r²SCAN+U predicts that Cu3CoP4O16 in Pm has an atomic volume of 12.3 Å3/atom.

r²SCAN+rVV10 predicts that cesium cerium selenide (CsCeSe2) in P63/mmc has an atomic volume of 34.9 Å3/atom.

r²SCAN gives C14 Os2Y an atomic volume of 17.9 Å3/atom.

In the lab, CuSO4·5H2O (P-1) shows a volume of 8.55 Å³/atom (295 K, diffraction). r²SCAN+U+rVV10 gives CuSO4·5H2O in P-1 an atomic volume of 8.3 Å3/atom.

r²SCAN predicts that Li3Mn2NpSe6 in C2/m has an atomic volume of 20.8 Å3/atom.

r²SCAN predicts that copper gold oxide (CuAuO2) in C2/m has an atomic volume of 12.7 Å3/atom.

r²SCAN gives intermetallic FeCo5Al4 in P4/mmm an atomic volume of 11.4 Å3/atom.

r²SCAN gives lithium manganese carbide (LiMnC) in Fddd an atomic volume of 10.1 Å3/atom.

Experimentally, NaWO2(PO4) (P21/c) has a volume of 12.79 Å³/atom (diffraction). r²SCAN predicts that NaWO2(PO4) in P21/c has an atomic volume of 12.7 Å3/atom.

r²SCAN predicts that strontium titanium palladium antimonide (Sr2TiPd4Sb3) in P-4m2 has an atomic volume of 22.5 Å3/atom.

r²SCAN+rVV10 gives Rb2NaIn3Br6 in C2/m an atomic volume of 35.2 Å3/atom.

r²SCAN+U gives calcium lanthanum cobalt oxide (CaLa2CoO6) in P-1 an atomic volume of 12.8 Å3/atom.

r²SCAN gives intermetallic Pr4Ni7In8 in Cmmm an atomic volume of 20.2 Å3/atom.

Experimentally, K4ZnAs2 (R-3m) has a volume of 36.67 Å³/atom (293 K, diffraction). r²SCAN+rVV10 predicts that potassium zinc arsenide (K4ZnAs2) in R-3m has an atomic volume of 35.6 Å3/atom.

r²SCAN gives intermetallic Ta3Nb2Ir in Cmmm an atomic volume of 17.2 Å3/atom.

r²SCAN+U gives rubidium radium nickel fluoride (RbRa2Ni2F9) in R3m an atomic volume of 15.1 Å3/atom.

r²SCAN predicts that rhodium indium antimonide (Rh3In2Sb) in Cmcm has an atomic volume of 19.1 Å3/atom.

r²SCAN+rVV10 predicts that HgK2Br2Cl2 in Pbam has an atomic volume of 30.1 Å3/atom.

r²SCAN predicts that Rb2Cu4Cm4S9 in C2/m has an atomic volume of 22.6 Å3/atom.

r²SCAN predicts that intermetallic ZrRhIrSn in I-4m2 has an atomic volume of 17.0 Å3/atom.

r²SCAN+U predicts that Eu2MnB2O6 in C2/m has an atomic volume of 11.8 Å3/atom.

r²SCAN gives CsMnSe2O8 in C2/m an atomic volume of 17.1 Å3/atom.

r²SCAN+rVV10 gives cesium indium bromide (Cs4InBr7) in C2 an atomic volume of 41.8 Å3/atom.

r²SCAN predicts that Sr6Ag2In in Immm has an atomic volume of 38.5 Å3/atom.